Calculated properties

Q: What does optB88-vdW give for a (0001)-oriented surface of Mg4Zn3 [#176] (4.6 Å film) (remark: doubtful: the k-mesh, or the interpolation on it, may be too coarse)?
A: The density of states within about 0.2 eV of the Fermi energy is 0.325 states/eV per atom.

Q: What does HISS give for a (0001)-oriented surface of IrNi3Pt3 [#148] (8.6 Å film)?
A: The density of states within about 0.2 eV of the Fermi energy is 0.215 states/eV per atom, the spin polarisation near the Fermi level is -18.05 % and the max. atomic spin moment m_s is 1.379 Bohr magnetons.

Task: estimate the GGA-PBEsol result for a (100)-oriented slab of ordered Hf0.5Zr0.5TaSi (about 8 Å thick).
Answer: density of states within about 0.2 eV of the Fermi energy 1.010 states/eV per atom

Task: estimate the r2SCAN+rVV10 result for D03 Fe3Ge.
Answer: density of states within about 0.2 eV of the Fermi energy 0.785 states/eV per atom, avg. Fermi velocity v_F 3.624 10⁵ m/s, spin polarisation near the Fermi level -51.87 % and max. atomic spin moment m_s 2.657 Bohr magnetons
When Fe3Ge (Pm-3m) is measured, the ordered moment is 2.2 μB (for Fe, magnetization and Mossbauer spectroscopy).

Q: What does HSE give for a (10-10)-oriented surface of AuIr2La3Mg3 [#189] (13.1 Å film)?
A: The density of states within about 0.2 eV of the Fermi energy is 0.478 states/eV per atom.

Task: estimate the DFT-LDA result for the (010) surface of AuCu4 [Immm] (3.5 Å film) (remark: doubtful).
Answer: density of states within about 0.2 eV of the Fermi energy 0.290 states/eV per atom

Task: estimate the rev-vdW-DF2 result for As2La2Rh [#194].
Answer: density of states within about 0.2 eV of the Fermi energy 0.685 states/eV per atom

Task: estimate the HISS result for a (001)-oriented surface of AuCa6Pt5 [#71] (14.7 Å film).
Answer: density of states within about 0.2 eV of the Fermi energy 0.172 states/eV per atom

Task: estimate the HSE result for a (101)-oriented surface of CoFe4Ga [#123] (10.8 Å film).
Answer: density of states within about 0.2 eV of the Fermi energy 0.268 states/eV per atom, spin polarisation near the Fermi level -18.33 % and max. atomic spin moment m_s 3.273 Bohr magnetons

Q: What does optB88-vdW give for B4TaV [#191]?
A: The density of states within about 0.2 eV of the Fermi energy is 0.410 states/eV per atom.

Task: estimate the HSEsol result for a (100)-oriented surface of BaPt4Si4 [#87] (16.9 Å film).
Answer: density of states within about 0.2 eV of the Fermi energy 0.223 states/eV per atom

Q: What does GGA-PBEsol give for a (010)-oriented surface of GeN2Sr6 [#12] (7.9 Å film)?
A: The density of states within about 0.2 eV of the Fermi energy is 0.601 states/eV per atom.

Q: What does r2SCAN+SOC give for a (11-20)-oriented surface of AsCTi2 [#166] (9.5 Å film)?
A: The density of states within about 0.2 eV of the Fermi energy is 0.471 states/eV per atom.

Q: What does r²SCAN give for a (110)-oriented surface of CrMoNbTa [#216] (8.9 Å film)?
A: The density of states within about 0.2 eV of the Fermi energy is 1.017 states/eV per atom.

Q: What does HSE give for a (010) film of La6Ag5Al (about 8 Å thick ({110} on the underlying cubic axes), with Zn for the outermost Ag) (remark: doubtful)?
A: The density of states within about 0.2 eV of the Fermi energy is 0.727 states/eV per atom.

Q: What does HSE give for a (001)-oriented surface of A15 elemental iron (7.2 Å film)?
A: The density of states within about 0.2 eV of the Fermi energy is 0.317 states/eV per atom, the spin polarisation near the Fermi level is -29.66 % and the max. atomic spin moment m_s is 3.169 Bohr magnetons.

Q: What does HSE06+D3(BJ) give for a 2D sheet of MoTe6V2 [#12] (2 layers) (remark: doubtful)?
A: The density of states within about 0.2 eV of the Fermi energy is 0.199 states/eV per atom.

Q: What does MS0 give for a (110)-oriented surface of FeTa2V [#225] (10.8 Å film)?
A: The density of states within about 0.2 eV of the Fermi energy is 0.949 states/eV per atom.

Q: What does rev-vdW-DF2 give for a 2D sheet of CuBr2 (copper dibromide) [#12] (2 layers)?
A: The density of states within about 0.2 eV of the Fermi energy is 0.701 states/eV per atom.

Q: What does MS0 give for Ti4Pd4Zn [I4/mmm]?
A: The density of states within about 0.2 eV of the Fermi energy is 0.783 states/eV per atom.

Q: What does GGA-PBEsol give for the (100) surface of Mg2Pd3Zn4 [C2/m] (8.3 Å film)?
A: The density of states within about 0.2 eV of the Fermi energy is 0.336 states/eV per atom.

Q: What does HISS+SOC give for the (110) surface of ScPtPdIn [F-43m] (6.9 Å film)?
A: The density of states within about 0.2 eV of the Fermi energy is 0.372 states/eV per atom.

Q: What does DFT-LDA give for La2SbSe [#166]?
A: The density of states within about 0.2 eV of the Fermi energy is 0.467 states/eV per atom and the avg. Fermi velocity v_F is 5.298 10⁵ m/s.

Q: What does r²SCAN give for the (010) surface of Sc6PAs5 [C2/m] (17.1 Å film)?
A: The density of states within about 0.2 eV of the Fermi energy is 0.167 states/eV per atom.